DFT results

GeSi2 (#156), neutral Si-on-Ge antisite defect (Si_Ge) (site 2 of 4), supercell of 48 atoms, under germanium-rich conditions / LDA / formation energy -0.07 eV
Zn2SiO4(010) (#55), 14.0 Å slab / PBE+D3(BJ) (remark: doubtful: it includes the strain energy of another functional's geometry) / E_surf 1.33 J/m²
Ca2As5P (#8) / optB88-vdW / electronic density of states near the Fermi level (within about 0.4 eV) 0.124 states/eV per atom / mixing enthalpy with respect to C2/m CaAs3 and C2/m CaP3 8.748 meV atom⁻¹
Mg4SnGeSi2N8 (#1), neutral vacant Mg site (Va_Mg) (site 2 of 4), calculated in a cell of 32 atoms / optB88-vdW / M_tot per cell 2 μB / highest spin moment of any atom 0.314 μB
TaWS4 (tantalum tungsten sulfide) (#187), substitutional Cl on the S site (Cl_S) (next to 3 Ta), on 1 of 16 sublattice sites / PBE+D3(BJ) / cell length a 3.222 Å / c lattice constant 12.09 Å / mean dopant-site bond length (CN = 3) 2.538 Å / volume change per atom 0.238 %
Ge2Si (Imma), (100) surface, 7.9 Å film, hydrogen-capped / HSE06@PBE / ionization energy 4.85 eV
intermetallic Fe3Ni2, film, in (110) orientation,, film thickness ~8 Å, {321}-oriented with respect to the parent cubic axes, Mn in place of the outermost Fe / PBE / net spin moment 2.07 μB/atom
GaS (gallium sulfide) (#166), freestanding sheet, layer count 2 / r²SCAN / ionization energy 6.18 eV [measured: GaS (P63/mmc): ionisation energy 6.5 eV]
HfB2 (hafnium boride) (#164), neutral vacant Hf site (Va_Hf), calculated in a cell of 54 atoms / r²SCAN / mean outward displacement of first-shell atoms from the defect site -0.022 Å / greatest distance moved by any host atom 0.035 Å
CsBe2BO3F2 (#155) / PBEsol / calculated largest energy gap near the Fermi level 6.050 eV / calculated gap between the highest occupied and lowest unoccupied levels 6.050 eV [measured: optical gap 8.23 eV (UV absorption edge)]
InBP2 (P3m1) / PET-OMat-S (machine-learned potential) / elastic stiffness coefficient c44 45.19 GPa
InGa4P5 (indium gallium phosphide) (#8), (010)-oriented surface, 7.8 Å slab / LDA / electron affinity χ 4.34 eV
GaAl2P2As (Imm2), neutral Al-on-Ga antisite, 30-atom cell, from the pure elements / MACE-MPA-0 (machine-learned potential) / formation energy -0.38 eV
TiNbSi2 (titanium niobium silicide) (#71), (100)-oriented surface, 5.4 Å slab / PET-MAD-S 1.6 (machine-learned potential) / E_surf 1.96 J/m²
CsCl-type LiAg (Pm-3m), (110) surface, 6.7 Å film / rSCAN (remark: doubtful: it includes the strain energy of another functional's geometry) / E_surf 0.67 J/m²
NiSi2 (nickel silicide), film, in (111) orientation,, ~12 Å thick, outermost Si replaced by Cu / PBEsol / electronic density of states near the Fermi level (within about 0.2 eV) 0.334 states/eV per atom